{"formula": "1T-hafnium diselenide", "xc": "rSCAN", "calculated minimum direct band gap [eV]": 1.678, "experiment": "smallest direct gap = 2.02 eV (1T, reflectivity)"}
{"formula": "LiCuBr2", "sg": "P-4m2, #115", "case": "+1.5% isotropic strain within the (001) plane", "xc": "PBE", "calculated minimum direct band gap [eV]": 1.792}
{"formula": "lead(II) fluoride (PbF2)", "sg": "Fm-3m, #225", "case": "+3% isotropic strain within the (111) plane", "xc": "GW (G0W0 from PBE)", "calculated minimum direct band gap [eV]": 6.527, "experiment": "unstrained PbF2 (Fm-3m): band gap = 5.84 eV (298 K, reflectance)"}
{"formula": "TiSiO4", "sg": "Cmmm", "xc": "HSE06", "calculated minimum direct band gap [eV]": 2.521}
{"formula": "K3Cl2I", "sg": "P-6m2", "case": "at 4 GPa", "xc": "HSEsol", "calculated minimum direct band gap [eV]": 4.508}
{"formula": "Sr2SiCO6", "sg": "R32, #155", "case": "+1% isotropic strain within the (0001) plane", "xc": "HSE06@PBE", "calculated minimum direct band gap [eV]": 5.185}
{"formula": "Ga6P5As", "sg": "P3m1, #156", "xc": "vdW-DF-C09", "calculated minimum direct band gap [eV]": 0.978}
{"formula": "ScAlBN3", "sg": "P3m1, #156", "xc": "PBE", "calculated minimum direct band gap [eV]": 2.314}
{"formula": "In2GaAlN4", "sg": "Pc", "case": "-1.6% biaxial strain in the (001) plane", "xc": "HSE06@PBE", "calculated minimum direct band gap [eV]": 2.086}
{"formula": "Si7Ge", "sg": "P-43m, #215", "case": "-1.2% isotropic strain within the (001) plane", "xc": "GLLB-SC", "calculated minimum direct band gap [eV]": 0.596}
{"formula": "Li2TaNbO6", "sg": "R3, #146", "case": "+1% isotropic strain within the (0001) plane", "xc": "HSE06@PBE", "calculated minimum direct band gap [eV]": 6.001}
{"formula": "Ga4P3Sb", "sg": "Amm2, #38", "xc": "HSE06", "calculated minimum direct band gap [eV]": 1.017}